First-principles data

PET-OMat-S (machine-learned potential) predicts that the indium gallium antimonide In2GaSb3 [#6] (uniaxial [001] strain of -3%) has a volume of 34 Å³/atom.
SevenNet-l3i5 (machine-learned potential) predicts that La2TiRuO6 [P4/mmm] (at 4 GPa) has a volume of 12 Å³/atom.
DFT-PBE gives rutile TiO2 (ε_biax = -0.75% in the (001) plane) a volume of 11 Å³/atom. Experiment gives unstrained TiO2 (P42/mnm) a volume of 10.38 Å³/atom (diffraction).
GFN1-xTB (tight binding) predicts that ordered Sn0.2Si0.8 [#166] has a volume of 24 Å³/atom.